Calculated properties

BiSbSe3, 2D sheet, two layers, turned 180°, Se over Bi / hybrid DFT (HSE06) / computed band gap 0.75 eV
diamond cubic Si [Fd-3m] / DFT (PBE) / computed band gap 0.58 eV [measured: band gap = 1.12 eV (diamond cubic, 300 K, absorptance spectroscopy with Tauc analysis)]
ZnCdO2 [Cm] / DFT (PBE) (remark: doubtful: the gap is so narrow that the bands may be crossed or inverted) / computed band gap 0.08 eV
Sr2SeS [P4/nmm], 2 + 2 superlattice / HSE06@PBE / computed band gap 3.26 eV
CsLuSeS [P21/m], 2 + 2 superlattice / DFT (r2SCAN) / computed band gap 2.20 eV
Zn2Cd2S2TeSe [P-421m], 2 + 2 superlattice / HSE06@PBE / computed band gap 1.73 eV
FeCoNi [P3m1] / DFT (r2SCAN) / computed band gap 0.00 eV
Ga2SeS, 2D sheet, two layers, turned 180°, S over a hollow / HSE06@PBE / computed band gap 2.47 eV